Computed values

- alpha-cristobalite GeO2 [P41212, #92]: LDA theoretical widest gap near the Fermi level 3.347 eV, theoretical gap between filled and empty levels 3.347 eV [measured: GeO2 (rutile, P42/mnm): band gap = 4.68 eV (10 K, optical absorption)]
- Sc2InAl3N6 [P-3m1, #164], silicon replacing aluminum (site 2 of 2), substituted fraction x = 1/12: r2SCAN+D3(BJ)-ATM theoretical widest gap near the Fermi level 1.606 eV, theoretical gap between filled and empty levels 0.000 eV
- RbK3Au2P2 [Pm]: HSE06 theoretical widest gap near the Fermi level 1.482 eV, theoretical gap between filled and empty levels 1.482 eV
- Y2ScIn3Se6 [C2/m, #12], gadolinium replacing yttrium, substituted fraction x = 1/6: HSE12 theoretical widest gap near the Fermi level 1.178 eV, net spin moment of the cell 7 μB, largest spin moment on one atom 7.046 μB
- FrCuCl3 [C2/c, #15], neutral francium vacancy defect, supercell of 30 atoms: PBEsol theoretical widest gap near the Fermi level 3.421 eV, theoretical gap between filled and empty levels 0.000 eV
- ordered Ge4RuAs0.5P3.5 [P1, #1], two widely spaced dopants: r2SCAN+D3(BJ)-ATM theoretical widest gap near the Fermi level 1.257 eV, theoretical gap between filled and empty levels 1.257 eV
- AgBSe2 [P1, #1]: PBEsol+D3(BJ) theoretical widest gap near the Fermi level 0.809 eV, theoretical gap between filled and empty levels 0.809 eV
- La3CrAlS7 [P63, #173]: HSE06 (remark: doubtful) theoretical widest gap near the Fermi level 1.805 eV
- YSc2InN4 [Pmmm, #47], neutral interstitial argon atom, supercell of 32 atoms: rSCAN theoretical widest gap near the Fermi level 1.192 eV, theoretical gap between filled and empty levels 1.192 eV
- half-Heusler ZrPdGe, hafnium replacing zirconium, substituted fraction x = 1/8: GW (G₀W₀@r2SCAN) theoretical widest gap near the Fermi level 1.008 eV, theoretical gap between filled and empty levels 1.008 eV
- chalcopyrite AgInS2, silicon replacing silver, substituted fraction x = 1/10: HSE06 theoretical widest gap near the Fermi level 1.172 eV, theoretical gap between filled and empty levels 0.000 eV [measured: undoped AgInS2 (chalcopyrite, I-42d): band gap = 1.87 eV (300 K)]
- spinel ZnGa2O4 [Fd-3m, #227], gold replacing gallium, 12.5% Au substitution: DSH (remark: doubtful) theoretical widest gap near the Fermi level 3.113 eV